Calculated properties

## Heusler Fe₂TiAl(210) slab
r²SCAN results
work function: 3.98 eV

## HfSn₄O₁₀ (space group Cmmm)
r²SCAN results
shear modulus of elasticity: 100 GPa
modulus of elasticity: 259 GPa

## Fe₂Pd₇(403̄) slab (space group C2/m)
r²SCAN results
surface energy γ: 1.77 J m⁻²

## NaLa2NS2 (space group P-3m1)
HSE results
calculated band-gap energy: 2.13 eV

## LiSi₄Te (space group P3̄m1)
r2SCAN+rVV10 results
E_f: -0.15 eV per atom

## CuCrO4 (space group P21/c)
r2SCAN+rVV10 results
bulk modulus: 66 GPa

## BiICl₄ (space group C2/c)
r2SCAN+D4 results
energy of exfoliation: 8.4 meV/Å^2

## Th₂SnO₅ (space group P4/nmm)
r²SCAN results
area-weighted mean surface energy from the Wulff construction: 0.28 J m⁻²
relative area of the most exposed facet family in the Wulff construction: 73 %
Wulff shape flatness: 7.78
elongation of the Wulff shape: 1
Wadell sphericity of the Wulff polyhedron: 0.51
5 nm particle formation energy: -3.399 eV per atom

## YbPd₂Sn(110) slab (space group Fm3̄m)
RPBE results
ΔE_O (RPBE): -0.16 eV
RPBE-calculated adsorption energy E_ads for CO: -0.91 eV
energy of adsorption of O minus that of CO using the Hammer–Hansen–Nørskov revised PBE (RPBE) functional: 0.74 eV

## Sb₆As₈Te₂₁ (space group P31c)
r2SCAN+rVV10 results
magnetic moment per atom: 0.00 μ_B/atom

## LiTaW₃S₈ (space group P6₃/mmc)
r²SCAN results
calculated direct gap E_g^dir: 1.75 eV

## V2W4O17 (space group C2/m), pH: 7
a Pourbaix diagram (r2SCAN, with tabulated energies of ions and oxides) results
Pourbaix decomposition energy at pH 7 and 1.23 V: 0.15 eV per atom
mole fraction of constituent elements other than O and H leached or evolved as gas at 1.23 V, pH 7: 100 %
V(O-containing solid products)/V(parent) at pH 7, E = 1.23 V: 0.0